{"formula": "NiTi11O24", "sg": "Pmmm", "xc": "r²SCAN", "ΔH_f [eV/atom]": -3.1}
{"formula": "cubic perovskite RbMgF3", "xc": "r²SCAN", "ΔH_f [eV/atom]": -3.5}
{"formula": "Ag3AuIn2(SO4)6", "sg": "P-1, #2", "xc": "r2SCANh", "ΔH_f [eV/atom]": -1.3}
{"formula": "AsTe2", "sg": "C2/m, #12", "xc": "r2SCAN+rVV10", "ΔH_f [eV/atom]": 0.0}
{"formula": "RbBa3Ir6O19", "sg": "P-3m1, #164", "xc": "r²SCAN", "ΔH_f [eV/atom]": -1.3}
{"formula": "LaNi2Zn3", "sg": "Amm2, #38", "xc": "r²SCAN", "ΔH_f [eV/atom]": -0.3}
{"formula": "IrSnGe3", "sg": "P3_121, #152", "xc": "r²SCAN", "ΔH_f [eV/atom]": -0.1}
{"formula": "NiPd5Pt2", "sg": "P4/mmm, #123", "xc": "r²SCAN", "ΔH_f [eV/atom]": -0.1}
{"formula": "CsGa(SeO4)2", "sg": "P-3, #147", "xc": "r2SCAN+rVV10", "ΔH_f [eV/atom]": -1.3}
{"formula": "Ba3(AsO4)2", "sg": "R-3m", "xc": "HSE06", "ΔH_f [eV/atom]": -2.4, "expt.": "formation enthalpy -3421.7 kJ/mol, or -2.728 eV/atom (298.15 K)"}
{"formula": "GaZr3N2", "sg": "P6_3/mmc, #194", "xc": "r²SCAN", "ΔH_f [eV/atom]": -1.5}
{"formula": "FeCoBe2", "sg": "I4/mmm, #139", "xc": "r²SCAN", "ΔH_f [eV/atom]": -0.1}
{"formula": "Ba2Si", "sg": "Pnma, #62", "xc": "PBEsol", "ΔH_f [eV/atom]": -0.4, "expt.": "formation enthalpy -107 kJ/mol, or -0.371 eV/atom (powder, Knudsen effusion vapour pressures)"}
{"formula": "YTiSi", "sg": "P4/nmm, #129", "xc": "r²SCAN", "ΔH_f [eV/atom]": -0.7}
{"formula": "LiTlBa2Mg4Cr2O8(PO4)4", "sg": "R3, #146", "xc": "r²SCAN", "ΔH_f [eV/atom]": -2.5}
{"formula": "RbNbTeO6", "sg": "Imma, #74", "xc": "r2SCAN+rVV10", "ΔH_f [eV/atom]": -2.1}